rock-salt PbSe (Fm-3m), on the r2SCAN+rVV10 structure
functional: HSE06 with spin-orbit coupling
theoretical least direct gap: 0.15 eV
expt.: smallest direct gap = 0.29 eV (rocksalt, 300 K)

Pb2NbO8Se2Cl (P21, monoclinic)
functional: HSE06, corrected for spin-orbit coupling
theoretical least direct gap: 3.81 eV

Pb4(BO3)2(SO4) (P21/c)
functional: revPBE
theoretical least direct gap: 3.11 eV
expt.: band gap = 4.03 eV (monoclinic)

Li4GeS4 (Pnma), on the r2SCAN structure
functional: PBE0
theoretical least direct gap: 4.43 eV
expt.: band gap = 4.13 eV (orthorhombic)

cesium dihydrogen phosphate (P21/m, monoclinic)
functional: r2SCAN
theoretical least direct gap: 6.08 eV

Cs2AgVS4 (Fddd)
functional: optB88-vdW
theoretical least direct gap: 1.56 eV

alpha-sodium metavanadate
functional: PBE
theoretical least direct gap: 3.26 eV
expt.: band gap = 3.1 eV (powder, 295 K, diffuse reflectance)

half-Heusler yttrium platinum antimonide, using the r²SCAN-relaxed structure
functional: B3LYP
theoretical least direct gap: 0.98 eV
expt.: band gap = 0.16 eV (high-temperature resistivity)

spinel Sc2CdS4
functional: HSE06
theoretical least direct gap: 1.98 eV
expt.: optical gap = 2.3 eV (spinel, optical absorption)

KSb (potassium antimonide) (P21/c, monoclinic)
functional: HSE06+D3
theoretical least direct gap: 1.36 eV
expt.: band gap = 0.9 eV

La2O2Te (I4/mmm)
functional: revTPSS
theoretical least direct gap: 2.23 eV

lithium metagermanate (Cmc21, orthorhombic)
functional: r2SCAN0
theoretical least direct gap: 7.06 eV
expt.: optical gap = 6.0 eV

huntite-type gadolinium iron borate, geometry: r2SCAN+U
functional: HISS
theoretical least direct gap: 4.79 eV

cadmium arsenide (I41/acd, tetragonal)
functional: r2SCAN0
theoretical least direct gap: 0.86 eV
expt.: optical gap = 0.2 eV (5 K, infrared reflectivity)

monazite-type strontium selenate, using the r²SCAN-relaxed structure
functional: LC-ωPBE
theoretical least direct gap: 11.72 eV

elpasolite cesium silver bismuth chloride
functional: HSE06
theoretical least direct gap: 3.90 eV

Ba6SbB3S12 (P21/c, monoclinic), using the r2SCAN-rVV10 relaxed structure
functional: HSE06
theoretical least direct gap: 3.38 eV

xenotime yttrium phosphate, using the r²SCAN-relaxed structure
functional: QSGW
theoretical least direct gap: 10.70 eV
expt.: optical gap = 8.55 eV (powder, 7 K, exciton peak in VUV luminescence excitation spectrum)

scheelite-type BaMoO4 (I41/a), on the r2SCAN structure
functional: HSE06 with spin-orbit coupling
theoretical least direct gap: 5.58 eV
expt.: optical gap = 4.5 eV (scheelite, powder, ball-milled 5 h at 500 rpm, crystallite size 24 nm, UV-Vis absorption)

antifluorite Mg2Ge (Fm-3m), on the r2SCAN structure
functional: G0W0@r2SCAN, plus r2SCAN's shift by spin-orbit coupling
theoretical least direct gap: 1.86 eV
expt.: smallest direct gap = 1.64 eV

SbSeI (Pnma), on the r2SCAN+rVV10 structure
functional: r2SCANh
theoretical least direct gap: 2.14 eV

defect chalcopyrite mercury indium selenide, using the r2SCAN-rVV10 relaxed structure
functional: G0W0@HSE06
theoretical least direct gap: 1.83 eV
expt.: band gap = 1.45 eV

hambergite (Be2BO4H)
functional: HSEsol
theoretical least direct gap: 7.72 eV

Ga2Na2GeS6 (Fdd2, orthorhombic)
functional: HSEsol
theoretical least direct gap: 3.88 eV
expt.: band gap = 3.29 eV (orthorhombic)

spinel Sn3N4 (Fd-3m), on the r2SCAN structure
functional: r2SCAN0
theoretical least direct gap: 2.59 eV
expt.: band gap = 1.55 eV (γ, spinel)

sodalite-type WAl6Ca4O16 (I-43m, cubic)
functional: r2SCAN+D3
remark: D3 may have made this false
theoretical least direct gap: 4.54 eV

B3 beryllium telluride
functional: revTPSS
theoretical least direct gap: 3.84 eV
expt.: smallest direct gap = 4.2 eV

silver pyrovanadate (Pbca, orthorhombic), using the r²SCAN-relaxed structure
functional: r2SCANh
theoretical least direct gap: 2.48 eV

Cs2Ba3P4O14 (P212121, orthorhombic), using the r²SCAN-relaxed structure
functional: LAK
theoretical least direct gap: 5.33 eV

cesium arsenide (P63cm, hexagonal)
functional: r2SCANh
theoretical least direct gap: 0.72 eV

TbScO3 (Pnma), on the r2SCAN structure
functional: HSE06
remark: 4f levels left out
theoretical least direct gap: 6.34 eV
expt.: TbScO3 (Pnma): optical gap = 5.61 eV (extrapolated as a direct edge, at an unstated temperature, by spectroscopic ellipsometry, on a film)

Hg3AsS4Br (P63mc, hexagonal)
functional: r2SCAN+rVV10, corrected for spin-orbit coupling
theoretical least direct gap: 1.95 eV